DFT results

LDA predicts that LaYSc$_2$O$_6$ (P$\bar{3}$m1, #164) (+2.25% biaxial strain parallel to (0001), zero out-of-plane strain) has a calculated lowest direct bandgap of 3.180 eV. LDA gives TiZrS4 (P-3m1) (-2.4% biaxial strain in the (0001) plane) a volume per atom of 18.3 A^3/atom. r2SCAN predicts that MnFePt3Ni3 (P-4m2) (+3% biaxial strain in the (001) plane) has a volume per atom of 13.4 A^3/atom. r2SCAN gives CsNaBeF$_4$ (P6$_3$, #173) a calculated band gap E$_g$ of 7.13 eV. PBEsol gives InAl$_3$As$_4$ (Amm2, #38) a unit-cell parameter a of 4.090 angstrom, a lattice constant b of 8.177 angstrom, a length of lattice vector c of 11.55 angstrom, a crystallographic density D$_x$ of 4.261 g/cm3, a mean nearest-neighbour (NN) spacing of 2.477 angstrom and a smallest first-neighbour distance of aluminum of 2.440 angstrom. optB86b-vdW predicts that VTi3Si8 (Amm2) (on the lattice of HfTi3Si8) has a DOS within ~0.4 eV of E$_F$ of 0.450 states/eV per atom. PBE gives CrN (P6$_3$/mmc, #194) a DOS within ~0.2 eV of E$_F$ of 0.754 states/eV per atom. rev-vdW-DF2 predicts that Sn$_3$N$_4$ (I$\bar{4}$3d, #220) has a Hill shear modulus of 46.96 GPa, an E$_{VRH}$ of 120.9 GPa, an elastic stiffness c11 of 123.0 GPa, an elastic stiffness c12 of 80.22 GPa and an elastic stiffness c44 of 78.97 GPa. When Sn3N4 (γ, spinel, Fd-3m) is measured, the shear modulus is 64 GPa (nanoindentation). SevenNet-0 (machine-learned potential) predicts that LiMn$_2$S$_4$ (Fd$\bar{3}$m, #227) (uniaxial [110] strain of -1.5%) has a volume per atom of 17.0 A^3/atom. PBE predicts that GaAlP$_2$ (P$\bar{4}$m2, #115) (+1.5% biaxial strain parallel to (001), zero out-of-plane strain) has a lowest Γ-point phonon frequency excluding acoustic modes (imaginary reported as negative) of 92.84 cm^-1. PBE predicts that Al$_2$CS (R3m, #160) ((0001)-plane biaxial strain: -2.4%) has a lattice strain perpendicular to the (0001) planes of 1.009 %. SevenNet-0 (machine-learned potential) gives BAl5As6 (Pmm2) a lowest Γ-point phonon frequency excluding acoustic modes (imaginary reported as negative) of 63.81 cm^-1. TASK gives LiNbO3-type LiTaO$_3$ a calculated lowest direct bandgap of 4.838 eV. Experimentally, it has a smallest direct gap of 4.9 eV (298 K). PBE gives CuAu-I AlGaAs$_2$ (+3% biaxial strain parallel to (110), zero out-of-plane strain) a mean nearest-neighbour (NN) spacing of 2.532 angstrom, a smallest first-neighbour distance of gallium of 2.542 angstrom and a d$_{max}$ from Ga to its first coordination shell of 2.542 angstrom. revPBE predicts that AlB$_2$ (P6/mmm, #191) has a DOS within ~0.2 eV of E$_F$ of 0.126 states/eV per atom. SevenNet-0 (machine-learned potential) gives MoCoSi (F$\bar{4}$3m, #216) a formation energy per atom of -0.19 eV atom⁻¹. PET-MAD-S 1.6 (machine-learned potential) predicts that CoAgZn2 (P4/mmm) (-1% biaxial strain in the (001) plane) has a lowest Γ-point phonon frequency excluding acoustic modes (imaginary reported as negative) of 88.36 cm^-1. r2SCAN gives a two-dimensional structure of SnCdSe$_2$ a hole effective mass (harmonic mean over directions) of 0.665 m0. SevenNet-l3i5 (machine-learned potential) predicts that NaLaZr$_2$O$_6$ (Imm2, #44) (+1.8% [010]/[001] shear strain) has an energy relative to the unstrained structure of 0.874 meV/atom and a shear stress σ$_s$ of 1.116 GPa. LDA gives Fe$_6$Co$_5$Ni (Pmmm, #47) a net magnetic moment μ of 2.13 μB per atom. WC predicts that Ga$_5$P$_2$As$_2$Sb (Imm2, #44) (remark: doubtful: it includes the strain energy of another functional's geometry) has a formation energy per atom of -0.27 eV atom⁻¹. rVV10 gives Hf3ZrS8 (P-3m1) a crystallographic density D$_x$ of 5.361 g/cm3, a mean nearest-neighbour (NN) spacing of 2.574 angstrom, a unit-cell parameter a of 3.677 angstrom, a length of lattice vector c of 23.37 angstrom and a mean Zr-site bond distance (CN = 6) of 2.583 angstrom. PBEsol predicts that Cr$_4$NbN$_5$ (Immm, #71) (at the lattice parameters of Ti$_4$NbN$_5$) has a mean nearest-neighbour (NN) spacing of 2.070 angstrom and a mean Cr-site bond distance (CN = 6) of 2.110 angstrom. MACE-MPA-0 (machine-learned potential) predicts that tetragonal RbK2Mn2F7 (I4/mmm) (+1.5% (001) biaxial strain) (remark: not the ground state) has a volume per atom of 17.4 A^3/atom. PBEsol predicts that a two-dimensional structure of TlI (isotropic in-plane strain of +3%) has an ionization energy of 5.38 eV. PBE predicts that RuCu (Cmmm, #65) (remark: doubtful: it includes the strain energy of another functional's geometry) has a formation energy per atom of 0.41 eV atom⁻¹. GFN1-xTB (tight binding) predicts that WMo3S8 (Imm2) (-1% biaxial strain in the (010) plane) (remark: doubtful: it relaxed to a cell whose proportions differ from the given one's by over 8%) has a volume per atom of 17.3 A^3/atom. r2SCAN gives Ti$_3$CrCN$_3$ (Cm, #8) a DOS within ~0.2 eV of E$_F$ of 0.296 states/eV per atom, a spin polarization ratio near the Fermi energy of -35.55 % and a maximum site-projected spin moment of 2.076 μ_B. r2SCAN+D3(BJ) predicts that Al$_3$B$_5$N$_8$ (P3m1, #156) has a volume per atom of 10.1 A^3/atom. PBE predicts that wurtzite InSb has a volume per atom of 36.5 A^3/atom. When InSb (F-43m) is measured, the volume is 34.12 Å³/atom (diffraction). PBEsol gives TiMo3Al2C2 (P3m1) (-1% uniaxial strain along [0001]) an average lateral strain of 0.296 %. PBE+D3(BJ) gives Al$_2$Se$_2$ClBr (Pmm2, #25) ((001)-plane biaxial strain: +1.2%) a unit-cell parameter a of 3.572 angstrom, a lattice constant b of 5.234 angstrom, a length of lattice vector c of 7.357 angstrom, a crystallographic density D$_x$ of 3.951 g/cm3, a mean nearest-neighbour (NN) spacing of 2.471 angstrom and a smallest first-neighbour distance of aluminum of 2.398 angstrom.